Calculated properties

| crystal | symmetry | system | functional | remark | result | lab value |
|---|---|---|---|---|---|---|
| ordered Ge₀.₂₅Si₀.₇₅ | #156 | +2.4% biaxial strain in the (0001) plane | Tersoff (force field) | - | strain-induced change in total energy 14.77 meV per atom; mean in-plane stress (negative in compression) 4.624 GPa | - |
| Ba₃O₂Se | #164 | - | LDA (VWN) | - | m_e* 0.47 m_0 | - |
| TiO₂ | #136 | on the lattice of SnO2 | PBEsol | - | C13 82.41 GPa; C33 237.9 GPa; C44 83.55 GPa; Poisson's ratio (Hill) 0.172; longitudinal wave speed c_L in a polycrystal 7.160 km/s; polycrystalline shear wave velocity 4.508 km/s | unstrained TiO2 (rutile, P42/mnm): C13 = 149.57 GPa (single crystal, 298 K), C33 = 469.9 GPa (single crystal), C44 = 124 GPa (298 K), Poisson's ratio = 0.28, longitudinal speed of sound = 9.2 km/s (polycrystal), transverse speed of sound = 5.14 km/s (polycrystal) |
| ScAl₂N₃ | #8 | - | HSEsol | - | theoretical energy gap 4.75 eV | - |
| PbZnSeTe | #69 | at 2 GPa | revPBE | - | cell volume per atom 27.5 Å³ per atom | - |
| δ-TiH₂ | - | - | PBE | doubtful: the average over energy may be far from the value at the Fermi level itself, and can even change the other way | mean density of states in a window of roughly ±0.2 eV centred on E_F 0.584 states/eV per atom | - |
| ScFe3O6 | R3 | - | CHGNet 0.3.0 (machine-learned potential) | - | cell volume per atom 11.0 Å³ per atom | - |
| Mn₃PtZn₄ | #65 | no spin | PBEsol | doubtful | E − E_FM (FM-initialized reference) 361.9 meV per Mn atom | - |
| BaCaRu2O6 | Imm2 | - | SevenNet-0 (machine-learned potential) | - | frequency of the lowest Γ-point optical mode (negative values denote imaginary frequencies) -75.78 1/cm | - |
| CdPbSSe | #25 | - | PET-MAD-S 1.6 (machine-learned potential) | - | formation energy -0.58 eV per atom | - |
| cubic perovskite PbSnO₃ | #221 | +2% uniaxial strain along [001] | PBEsol | - | density 9.081 g/cm^3; mean nearest-neighbour (NN) spacing 2.206 angstrom; d_min(Sn–first shell) 2.028 angstrom; longest Sn–X distance (X = first-shell neighbor) 2.078 angstrom; average lateral strain -0.480 % | unstrained PbSnO3 (phase not stated): density = 8.1 g/cm³ |
| HfNiSi | F-43m | -1.5% biaxial strain in the (001) plane | PBE | doubtful | orientationally averaged electronic relative permittivity ε_r,∞ 19.61; long-wavelength refractive index n_∞ averaged over polarisation directions 4.428 | - |
| Si | #166 | at 10 GPa | SCC-DFTB (tight binding) | - | mean density of states in a window of roughly ±0.4 eV centred on E_F 0.469 states/eV per atom; ΔH relative to Pm-3m -4.11 meV per atom | - |
| ordered CoGa₀.₅Al₀.₅ | #123 | +1.6% biaxial strain in the (100) plane | PBE | - | cell volume per atom 12.0 Å³ per atom | - |
| CoNi₃Si₄ | #146 | +1% biaxial strain in the (0001) plane | PBEsol | - | mean density of states in a window of roughly ±0.2 eV centred on E_F 0.313 states/eV per atom | - |
| HfSe₂ | #137 | - | HSE06@PBE | - | theoretical E_g^dir 1.056 eV | HfSe2 (1T, P-3m1): smallest direct gap = 2.02 eV (reflectivity) |
| Ga₇BAs₈ | #6 | - | GFN1-xTB (tight binding) | - | cell volume per atom 22.4 Å³ per atom | - |
| NbWMo₂Si₈ | #119 | - | PET-OMAD-S (machine-learned potential) | - | G_VRH 149.2 GPa; E_Hill 356.2 GPa; C11 402.3 GPa; C12 59.31 GPa; C13 96.53 GPa; C33 442.7 GPa | - |
| CsK₂Cr₂F₉ | #190 | - | PBE+U | - | unit cell dimension a 6.162 angstrom; c 14.92 angstrom | - |
| Ba₂ZrSnO₆ | #225 | +1.5% uniaxial strain along [111] | PBE | - | strain-induced change in total energy 2.153 meV per atom; σ_uniaxial (tensile > 0) 3.177 GPa | - |
| SiGeC2 | P-6m2 | -2.25% biaxial strain in the (10-10) plane | GFN1-xTB (tight binding) | - | strain-induced change in total energy 9.342 meV per atom; mean in-plane stress (negative in compression) -3.724 GPa | - |
| HfGeSi4N8 | F-43m | - | PBEsol | without LO-TO splitting | top zone-centre optical mode 1031 1/cm | - |
| W₃ReS₈ | #187 | at 1.5 GPa | GFN1-xTB (tight binding) | doubtful: it relaxed to a cell whose proportions differ from the given one's by over 8% | mean density of states in a window of roughly ±0.4 eV centred on E_F 0.200 states/eV per atom | - |
| AuCu₅Cl₆ | #146 | - | PBE | - | unit cell dimension a 6.649 angstrom; c 19.67 angstrom; density 4.811 g/cm^3; mean nearest-neighbour (NN) spacing 2.330 angstrom | - |